formula & symmetry & system & functional & remark & result & measured \\
\hline
Ge2Sn & P3m1 & -2.25% biaxial strain in the (0001) plane & GFN1-xTB (tight binding) & - & total energy per atom referenced to zero strain 9.033 meV/atom; average in-plane stress (σ$_{xx}$ + σ$_{yy}$)/2 (tensile > 0) -2.038 GPa & - \\
Bi$_{2}$RuAlO$_{6}$ & P4/mmm & - & revPBE & - & magnetic moment 0.12 μB/atom & - \\
GeBiInTe$_{4}$ & - & 2D sheet, uniaxial strain ε$_{xx}$ = -1.2%, x ∥ shortest lattice vector & PBEsol & doubtful: the cells may differ in a second way, such as a distortion that only some of them made, so their differences needn't come from the stated change & IP 5.22 eV & - \\
TaVN$_{2}$ & P$\bar{6}$m2 & +2% (0001) biaxial strain & PBEsol & - & cell volume per atom 9.9 Å³ per atom & - \\
4H-ZnS & - & relaxed from P63mc polymorph 2 & Stillinger-Weber (force field) & - & cell volume per atom 19.8 Å³ per atom & volume = 19.81 Å³/atom (4-layer polytype, diffraction) \\
Nb2W2Se5Te3 & P3m1 & -0.5% biaxial strain in the (0001) plane & rev-vdW-DF2 & doubtful & average DOS within approximately ±0.4 eV of the Fermi level 0.434 states/eV per atom & - \\
B2 ScAl & - & - & PBEsol & - & formation enthalpy -0.47 eV per atom & - \\
L12 NbCo3 & Pm-3m & -3% biaxial strain in the (001) plane, other dimensions held & PBE & without LO-TO splitting & highest phonon wavenumber at q = 0 (without LO–TO splitting) 296 cm⁻¹ & - \\
ordered Na$_{0.5}$Li$_{0.5}$S & P6$_{3}$/mmc & +2.25% (0001) biaxial strain, out-of-plane dimension fixed & PBE & - & average distance from each atom to its closest neighbor 2.477 Å; minimum first-shell coordination distance d$_{min}$ of Li 2.692 Å; longest Li bond length in the first coordination shell 2.692 Å & - \\
tetragonal PbTiO$_{3}$ & P4mm & - & r2SCAN & - & cell volume per atom 13.1 Å³ per atom & volume = 12.62 Å³/atom (298 K, diffraction) \\
TiSi$_{2}$ & Fm$\bar{3}$m & - & vdW-DF-cx & - & average DOS within approximately ±0.2 eV of the Fermi level 1.076 states/eV per atom; average v$_{F}$ 3.587 10⁵ m/s; spin polarization around the Fermi energy 16.64 %; maximum atom-resolved spin moment 0.268 Bohr magnetons & - \\
Ba3Ca3InBiO2 & P-4m2 & - & PBE & - & lowest zone-centre optic mode frequency (negative when imaginary) -126.4 cm⁻¹ & - \\
HfTaCN & Pmm2 & - & revTPSS & - & average DOS within approximately ±0.4 eV of the Fermi level 0.622 states/eV per atom & - \\
Ag$_{2}$GaFeTe$_{4}$ & I$\bar{4}$ & - & PET-OMat-S (machine-learned potential) & - & incompressibility 38 GPa & - \\
ordered CdS$_{0.5}$Se$_{0.25}$Te$_{0.25}$ & P3m1 & - & r2SCAN & - & cell volume per atom 28.6 Å³ per atom & - \\
IrCu$_{3}$ & Pmm2 & same cell size and shape as IrCo$_{3}$ & PBEsol & - & average distance from each atom to its closest neighbor 2.497 Å; mean bond length between the Cu site and its 12 nearest neighbours 2.530 Å & - \\
NiAl & C2/m & -1% (010) biaxial strain & PET-MAD-S 1.6 (machine-learned potential) & - & cell volume per atom 12.1 Å³ per atom & unstrained NiAl (Pm-3m): volume = 11.96 Å³/atom (diffraction) \\
La$_{3}$FeAl$_{2}$O$_{9}$ & P4/mmm & -1.2% (001) biaxial strain & PET-OMat-S (machine-learned potential) & - & total energy per atom referenced to zero strain 3.592 meV/atom; average in-plane stress (σ$_{xx}$ + σ$_{yy}$)/2 (tensile > 0) -4.446 GPa & - \\
YNi2P2 & I4/mmm & - & vdW-DF & - & cell volume per atom 14.9 Å³ per atom & - \\
MgTiO$_{3}$ & I4/mcm & - & LDA & doubtful & direction-averaged hole mass m$_{h}$ (harmonic mean) 0.622 m0 & - \\
Sr$_{2}$ZrTaO$_{6}$ & P4/mmm & - & r2SCAN+rVV10 & - & average DOS within approximately ±0.2 eV of the Fermi level 0.191 states/eV per atom & - \\
ordered K$_{0.5}$Li$_{0.5}$NbO$_{3}$ & R3 & same cell size and shape as LiAgNb$_{2}$O$_{6}$ & HSE06@PBE & - & calculated direct gap E$_{g}$,dir 5.695 eV & - \\
ordered Sc$_{0.5}$In$_{0.5}$N & P$\bar{3}$m1 & - & PET-OMat-S (machine-learned potential) & - & incompressibility 177 GPa & - \\
TiSnTaTe6 & - & sheet & SCAN & doubtful & E$_{vac}$ − E$_{F}$ 5.12 eV & - \\
La$_{2}$Au$_{2}$GePb & P3m1 & - & WC & doubtful & average DOS within approximately ±0.2 eV of the Fermi level 0.136 states/eV per atom & - \\
BaAl$_{2}$PbO$_{6}$ & R32 & - & PBE & - & density ρ 7.020 g/cm^3; average distance from each atom to its closest neighbor 2.044 Å; lattice constant a 5.460 Å; unit-cell parameter c 13.59 Å; mean bond length between the Pb site and its 3 nearest neighbours 2.222 Å & - \\
Sn$_{4}$C$_{3}$Ge & Amm2 & - & r2SCAN & - & average DOS within approximately ±0.2 eV of the Fermi level 0.066 states/eV per atom & - \\
C49 HfSi2 & Cmcm & - & MACE-MPA-0 (machine-learned potential) & - & cell volume per atom 16.1 Å³ per atom & volume = 16.23 Å³/atom (diffraction) \\
Cu & Fm$\bar{3}$m & - & PBE & - & average DOS within approximately ±0.2 eV of the Fermi level 0.304 states/eV per atom; average v$_{F}$ 10.89 10⁵ m/s & - \\
Zr3TiO8 & I-42m & -2% biaxial strain in the (110) plane & rigid-ion Morse (force field) & - & cell volume per atom 11.0 Å³ per atom & - \\
Ca$_{2}$TiMnO$_{6}$ & P4/mmm & same cell size and shape as Sr$_{2}$TiMnO$_{6}$ & LDA & - & magnetic moment 0.30 μB/atom & - \\
ZrPtS$_{2}$Se$_{2}$ & - & 2D sheet & r2SCAN & - & calculated direct gap E$_{g}$,dir 1.291 eV & - \\